At the r2SCAN level, a neutral O vacancy in PbIn2O5 in Cmcm shows a change of the net moment by a vacancy of 0.00 μB.
At the r2SCAN+rVV10 level, Bi2Tl3Cs in P6/mmm shows a calculated band gap of 0.00 eV.
According to band alignment (HSE06, as a correction to r2SCAN+rVV10), the (01-12) surface of HgBaO2 in R-3m has a margin for making hydrogen at pH 7 by HSE06 of 2.53 eV, a margin for making oxygen at pH 7 by HSE06 of 0.22 eV and a limiting margin for splitting neutral water by HSE06 at the most stable face of 0.22 eV.
At the r2SCAN level, Sr6CdSnB6O18 in R-3 shows a volume of 12.5 Å³ per atom.
At the r2SCAN+rVV10 level, SnAu2TeS2 in Imm2 shows a bulk modulus of 42 GPa.
At the r2SCAN level, the (110) surface of Rh3Ca in C2/m shows a surface energy of 1.60 J/m².
According to HSE06, a neutral oxygen vacancy (V_O) in SnZrO4 in Cmmm (under oxygen-rich conditions) has a formation energy of 4.67 eV.
At the the study of adsorption in HSE06+D4 (starting from r2SCAN's structures) level, the (011) surface of α-Nb2C in Pnma shows an adsorption energy of H by HSE06+D4 of -1.44 eV.
According to r2SCAN, the (100) surface of Sr2Zn2In in C2/c has a work function of 2.30 eV.
In the lab, Ti2N (P42/mnm) shows a density of 4.913 g/cm³ (X-ray density). According to r2SCAN+rVV10, Ti2N in P-3m1 (spin-paired calculation) has a density of 4.95 g/cm³, a cohesive energy of 6.34 eV/atom and a states at Fermi level of 1.138 per eV per atom.
According to r2SCAN, ScLu7Gd8O24 in P-1 has a volume of 13.6 Å³ per atom.
According to the study of doping limits (r2SCAN+rVV10, against HSE06's band edges), CdSrK2Sb2 in Pmc21 has a n-type doping limit below the conduction-band bottom of -0.26 eV and a p-type doping limit above the valence-band top of -0.12 eV.
At the r2SCAN level, GaTcTi in I4mm shows a formation energy of -0.58 eV per atom.
According to r2SCAN, the (201) surface of AuSc2 in Pnma has a surface energy of 1.49 J/m².
At the r2SCAN+D4 level, Zr5Se8 in Cm shows a bulk modulus of 45 GPa.
At the r2SCAN+rVV10 level, RbNaS in P4/nmm shows a net magnetic moment of 0.00 μB per atom.
According to spin-polarised G0W0@r2SCAN, FeTiTaO6 in P42nm (start: r²SCAN) has a margin from the conduction edge up to the lowest empty d level by G0W0 from r2SCAN of 0.00 eV.
According to r2SCAN, the (001) surface of Mo4Pr2O15 in P-1 (remark: on (001), next to Mo, O and Pr) has an energy of H2's fragments side by side in r2SCAN of 1.20 eV.
According to r2SCAN, the (201) surface of SrRhPb in Pnma has a surface energy of 0.78 J/m².
At the PBEsol level, MoTe in P63/m shows a formation energy of -0.21 eV per atom.
At the r2SCAN level, Al7Au4Y3 in C2/m shows a net magnetic moment of 0.00 μB per atom.
At the r2SCAN level, dilute-limit Ni incorporation in In23NiSc8 in P4/mmm shows a heat of solution of the dopant of 0.09 eV, a heat of solution of the dopant at saturation of 0.54 eV, a change of volume by one atom of the dopant of -20.5 Å³ and a binding energy of the dopant with a vacancy of 0.04 eV.
At the r2SCAN+rVV10 level, TiCrC2 in P63/mmc shows a density of 5.69 g/cm³, an energy above competing phases of 55 meV/atom, a cohesive energy of 6.49 eV/atom and a states at Fermi level of 0.08 per eV per atom.
According to r2SCAN, the (001) surface of Al3Ca3N5 in P-1 has a semilocal ionisation energy of 5.19 eV and a semilocal electron affinity of 2.00 eV.
At the r2SCAN+rVV10 level, the (001) surface of ZnCd2Hg2Te5 in I-4m2 shows a semilocal electron affinity of 4.36 eV and a semilocal ionisation energy of 4.92 eV.
According to r2SCAN, GaCo4Fe in P3m1 has a net magnetic moment of 1.64 μB per atom.
According to RPA, on RPBE's structures, the (110) surface of Al2GeS in I-42d (sites: 1) has an adsorption energy of CO in the RPA of -0.30 eV.
Experiment gives CuInS0.5Se1.5 (alloy, I-42d) a band gap of 1.0 eV (film, spray pyrolysis). Experiment gives CuInSe1.5S0.5 (alloy, I-42d) a band gap of 1.1 eV (film, 295 K, optical transmission). According to HSE06, In2Cu2Se3S in C2 has a calculated least direct gap of 0.88 eV and a calculated band gap with spin-orbit coupling of 0.82 eV.
At the r2SCAN level, ordered Ge0.1875Si0.8125 in P1 shows a net magnetic moment of 0.00 μB per atom.
At the r2SCAN+rVV10 level, the (20-1) surface of InZnGeAs3 in Cm shows a surface energy of 0.81 J/m².
At the r2SCAN+U level, Mn4Ta2O9 in P-3c1 shows a net magnetic moment of 0.00 μB per atom.
At the r2SCAN level, a dilute Ta solute in Hf6N in P-31m shows a heat of solution of Ta of 0.50 eV, a heat of solution of Ta at saturation of 0.50 eV and a change of volume by one atom of Ta of -4.8 Å³.